Calculated properties

We ran r²SCAN on rutile VO2 in P42/mnm (-2.4% uniaxial strain along [110]) and found that its magnetic moment is 0.33 μ_B/atom. When tetragonal CaFeSb2 in P4/nmm, no. 129 (at 3 GPa) is calculated with PBEsol, the magnetic moment is 0.00 μ_B/atom. When BaSr3Ce2O6 in C2 is calculated with PBEsol, the magnetic moment is 0.17 μ_B/atom. We ran vdW-DF-cx on monoclinic CrNbN2 in Cm, no. 8 and found that its magnetic moment is 0.00 μ_B/atom. We ran r²SCAN on rhombohedral Co3Si2 in R-3m, no. 166 and found that its magnetic moment is 0.31 μ_B/atom. When perovskite-type Mn4C in Pm-3m is calculated with LDA (remark: doubtful: the run may have ended in a false, metastable or unconverged electronic or spin state), the magnetic moment is 0.00 μ_B/atom. We ran r²SCAN on orthorhombic Gd2NiZn3 in Pmm2, no. 25 and found that its magnetic moment is 2.48 μ_B/atom. We ran PBEsol on orthorhombic HfFeH in Pmma, no. 51 and found that its magnetic moment is 0.31 μ_B/atom. We ran r2SCAN+SOC on orthorhombic CrSbO4 in Cmmm, no. 65 and found that its magnetic moment is 0.50 μ_B/atom. When tetragonal CoPt3 in P4/nmm, no. 129 is calculated with PBEsol, the magnetic moment is 0.53 μ_B/atom. When Co0.25Pt0.75 (Pm-3m) is measured, the saturation moment per atom is 0.7 μB. We ran HSE06 on Y2Co5As2 in P4/mmm (on the lattice of Y2Co5P2) and found that its magnetic moment is 0.58 μ_B/atom. We ran AM05 on orthorhombic UCo2Ni2Pb in Imm2, no. 44 and found that its magnetic moment is 0.00 μ_B/atom. When hexagonal NpBr3 in P6_3/m, no. 176 is calculated with HISS, the magnetic moment is 1.00 μ_B/atom. We ran r²SCAN on triclinic Ni12AlAgCu2 in P-1, no. 2 (+3% biaxial strain in the (010) plane) and found that its magnetic moment is 0.43 μ_B/atom. We ran r2SCAN-L on tetragonal FeNi4Zn3 in P4/mmm, no. 123 and found that its magnetic moment is 0.45 μ_B/atom. When rhombohedral Mn2CrSiS6 in R3, no. 146 is calculated with HSE06, the magnetic moment is 1.20 μ_B/atom.